First-principles data

phosphorus(V) fluoride (No. 194) by r2SCAN+D3(BJ) → calculated smallest direct gap 8.559 eV
Cs$_5$AgCl$_4$ (No. 139), ε_[001] = +0.8%, uniaxial by DFT-r2SCAN → volume 45.1 Å³ per atom
Si$_2$CN$_4$ (No. 41), ε_[100] = +2.4%, uniaxial by DFT-r2SCAN (remark: without LO-TO splitting) → top optical phonon 2336 cm⁻¹
MgAlGaSnAs$_4$ (No. 82), under 1 GPa pressure by DFT-PBEsol → volume 24.6 Å³ per atom
In$_3$Ga$_5$As$_8$ (No. 156) by DFT-r2SCAN → density 5.393 g/cm³, mean distance to the nearest neighbour 2.497 Å, lattice constant a 4.110 Å, lattice constant c 27.21 Å, mean distance from the As site to its 4 nearest neighbours 2.530 Å
Sr2Si3Al5 (P-4m2), on the lattice of Sr2Ga3Al5 by DFT-r2SCAN → mean distance to the nearest neighbour 2.767 Å, mean distance from the Si site to its first shell of neighbours 2.560 Å
WRu$_3$ (No. 65), constrained to the WMo$_3$ lattice by DFT-r2SCAN (remark: without LO-TO splitting) → top optical phonon 152 cm⁻¹
In$_4$NP$_2$As (No. 25) by DFT (LDA) → calculated band gap 0.00 eV
indium antimonate (No. 63), constrained to the InAsO$_4$ lattice by DD-PBE0 → calculated smallest direct gap 3.676 eV
γ-phosphorus(V) nitride (No. 44) by PET-MAD-S 1.6 (machine-learned potential) → volume 9.4 Å³ per atom [experiment: volume 9.25 Å³/atom (diffraction)]
Mg$_3$ZnGe$_2$O$_8$ (No. 166) by rigid-ion Morse (force field) → volume 10.3 Å³ per atom
La$_2$CrMoO$_8$ (No. 5), ε_[001] = +3%, uniaxial by DFT-r2SCAN → lowest optical phonon at the zone centre (negative if imaginary) 57.57 cm⁻¹